| Compound | Symmetry | Case | Theory | Remark | Result | experiment |
|---|---|---|---|---|---|---|
| orthorhombic MnFe3PtNi3 | Imm2 | - | PBEsol+DMFT | - | largest lasting moment of a d shell in the paramagnet 3.117 μB; largest instantaneous moment of a d shell 3.393 μB | - |
| orthorhombic Pd2NiTe2 | Ibam | (010)-oriented surface, 11.3 Å film | r²SCAN+rVV10 | - | density of states within about 0.2 eV of the Fermi level 0.503 states/eV per atom | - |
| trigonal La2PdAl6 | P-3m1 | (10-10)-oriented surface, 15.7 Å film | r2SCAN meta-GGA | - | density of states within about 0.2 eV of the Fermi level 0.537 states/eV per atom | - |
| cubic ZrV2O7 | Pa-3 | substitutional tantalum impurity at the vanadium site, 1 in 8 | r2SCAN meta-GGA | - | lattice constant a 8.948 Å; mean distance from the doped site to its 4 nearest neighbours 1.835 Å; change in volume per atom 1.159 % | - |
| monoclinic Hf5CN4 | C2/m | - | SevenNet-l3i5 (machine-learned potential) | - | formation energy -1.67 eV/atom | - |
| tetragonal YPt2Cu | P4/mmm | neutral interstitial hydrogen atom, 32-atom cell | optB88-vdW | - | density of states within about 0.4 eV of the Fermi level 0.204 states/eV per atom | - |
| HfAuN | - | slab model of the (010) surface, about 10 Å thick (on the ordered crystal's own axes), with Hg for the outermost Au | TM | - | density of states within about 0.2 eV of the Fermi level 0.208 states/eV per atom | - |
| tetragonal K3InBr4 | I4/mmm | (100)-oriented surface, 9.8 Å film | HSE03 | - | calculated smallest direct gap 3.292 eV | - |
| NaReF6 | Fm-3m | Cr substituting for Re, 1 in 4 | r2SCAN meta-GGA | - | lattice constant a 8.248 Å; change in volume per atom -2.015 % | - |
| ZrTiS2Se2 | - | freestanding sheet | HSE03 | - | ionization potential 5.66 eV | - |
| VHfTaC3 | I4mm | (100) surface, 7.8 Å film | GGA-PBEsol | - | density of states within about 0.2 eV of the Fermi level 0.410 states/eV per atom | - |
| 2H-TaS2 | P63/mmc | freestanding sheet, 4 layers | rev-vdW-DF2 | - | work function 6.15 eV | TaS2 (P63/mmc): work function = 5.6 eV |
| orthorhombic CN | Pnnm | substitutional gallium impurity at the carbon site, 1 in 32 | GAM | - | net spin moment of the cell 0.926 μB; largest spin moment on one atom 0.163 μB | - |
| tetragonal Sr2Ag3In4Sn | P-4m2 | neutral tin-on-indium antisite defect (site 1 of 3), 30-atom cell, from the pure elements | r²SCAN+SOC | doubtful: it includes the strain energy of another functional's geometry | formation energy -0.04 eV | - |
| triclinic Pb6SSe2Te3 | P1 | neutral lead vacancy (next to 2 Se and 4 Te), 24-atom cell, from the pure elements | GGA-PBEsol | - | formation energy 1.89 eV | - |
| InAl4AsSb4 | R3m | Sn substituting for In, 1 in 4 | SOGGA11 | doubtful: it includes the strain energy of another functional's geometry | substitution energy 0.41 eV | - |
| tetragonal Ba2MgAu3Zn4 | P-4m2 | substitutional silver impurity at the magnesium site, 1 in 4 | optB88-vdW | - | density of states within about 0.4 eV of the Fermi level 0.490 states/eV per atom | - |
| Ni5GaSe2 | - | neutral selenium-on-gallium antisite defect in a sheet, 32-atom cell, from the pure elements | SCAN+rVV10 | doubtful: it includes the strain energy of another functional's geometry | formation energy 2.03 eV | - |
| monoclinic Rb2CaBr4 | C2/m | (100)-oriented surface, 12.2 Å film | HISS | - | electron affinity 1.37 eV | - |
| monoclinic CsCaMnCl6 | C2 | substitutional oxygen impurity at the chlorine site (site 1 of 3), 1 in 18 | GW (G0W0@r²SCAN) | - | calculated gap between filled and empty levels 2.881 eV | - |
| monoclinic CaLa2RuO6 | P21/c | neutral calcium-on-ruthenium antisite defect, 40-atom cell | r2SCAN meta-GGA | - | calculated widest gap near the Fermi level 1.510 eV; calculated gap between filled and empty levels 0.000 eV | - |
| hexagonal SbSeCl | P63mc | freestanding sheet, 1 layer | r²SCAN+D3(BJ) | doubtful | ionization potential 6.85 eV | - |
| tetragonal CuCo2Te4 | I41/amd | neutral tellurium-on-copper antisite defect, 28-atom cell | r2SCAN meta-GGA | - | mean outward shift of the defect site's first shell of neighbours 0.281 Å; largest shift of a host atom 0.390 Å | - |
| rhombohedral Fe3Co5 | R-3m | neutral cobalt vacancy (next to 8 Co), 32-atom cell, Fe-rich | PET-OMat-S (machine-learned potential) | - | formation energy 1.34 eV | - |